Simulation summary

DFT-PBEsol run on orthorhombic Pt3Pd3GeSi2 (#38) finished: theoretical VBM–CBM gap = 0.00 eV
PW91 run on GeBiInTe4, sheet, +2.4% uniaxial strain along a shortest lattice vector, other dimensions held finished: theoretical VBM–CBM gap = 0.00 eV
revPBE run on HfZrO4 (P-4m2), +1.5% biaxial strain in the (001) plane finished: theoretical VBM–CBM gap = 4.04 eV
DFT-PBEsol run on LaYNb2O8 (C2) finished: theoretical VBM–CBM gap = 3.66 eV
rev-vdW-DF2 run on orthorhombic PdAuBi8 (#21), biaxially strained by -2% in the (100) plane finished: theoretical VBM–CBM gap = 0.00 eV
PBE0@PBE run on cubic zirconium(IV) silicate (#216) finished: theoretical VBM–CBM gap = 7.22 eV; vs measured: ZrSiO4 (amorphous): band gap 6.0 eV
WC run on marcasite-type ruthenium diarsenide, +1.5% [010] uniaxial strain finished: theoretical VBM–CBM gap = 0.43 eV; vs measured: unstrained RuAs2 (Pnnm): band gap 0.69 eV (powder, temperature-dependent resistivity)
DFT-PBEsol run on BaSrHgAs2 (P3m1), +3% uniaxial strain along [1-100] finished: theoretical VBM–CBM gap = 0.00 eV
DFT-PBE run on GaP (F-43m), on the lattice of GaAs finished: theoretical VBM–CBM gap = 0.56 eV; vs measured: GaP (F-43m): band gap 2.2 eV (p-type)
HSEsol run on VI2 (P-3m1) finished: theoretical VBM–CBM gap = 3.25 eV
DFT (LDA) run on rhombohedral ordered NaTa0.5Nb0.5O3 (#146), -0.75% [0001] uniaxial strain finished: theoretical VBM–CBM gap = 2.61 eV
DFT-PBEsol run on trigonal Li2RhInO4 (#164) finished: theoretical VBM–CBM gap = 0.37 eV
HSE06@PBE run on Na3ClI2 (P-3m1), +3% biaxial strain in the (0001) plane finished: theoretical VBM–CBM gap = 4.27 eV
PBEsol+D3(BJ) run on LiAg2Al (Pm-3m) finished: theoretical VBM–CBM gap = 0.00 eV
PBE0 run on InAlSb2 (P-4m2), +1% uniaxial strain along [100], other dimensions held finished: theoretical VBM–CBM gap = 1.83 eV
LAK run on Ti2TaVC4 (C2/m) finished: theoretical VBM–CBM gap = 0.00 eV
DFT-PBEsol run on MgZn3O4 (Cm), at 7.5 GPa finished: theoretical VBM–CBM gap = 1.34 eV; vs measured: Mg0.25Zn0.75O (alloy, wurtzite, P63mc): band gap 3.8 eV (film, 300 K, optical absorption)
DFT-PBE run on IrNi3 (Pmm2) finished: theoretical VBM–CBM gap = 0.00 eV
DFT-PBEsol run on rhombohedral yttrium monoaluminate (#148) finished: theoretical VBM–CBM gap = 4.73 eV
DFT-PBEsol run on InGaPAs (R3m), +3.6% biaxial strain in the (0001) plane (remark: doubtful: the gap is so narrow that the bands may be crossed or inverted) finished: theoretical VBM–CBM gap = 0.10 eV
DFT-PBE run on monoclinic ordered W0.25Mo0.75SSe (#6) finished: theoretical VBM–CBM gap = 0.76 eV
DFT-PBE run on monoclinic FeCoPd2B4 (#6) finished: theoretical VBM–CBM gap = 0.00 eV
HSE06@PBE run on monoclinic Cd6S3Se2Te (#8), +1% [100] uniaxial strain finished: theoretical VBM–CBM gap = 1.18 eV
DFT (LDA) run on Zr3Ti3Hg2 (R32), +1% biaxial strain in the (10-10) plane finished: theoretical VBM–CBM gap = 0.00 eV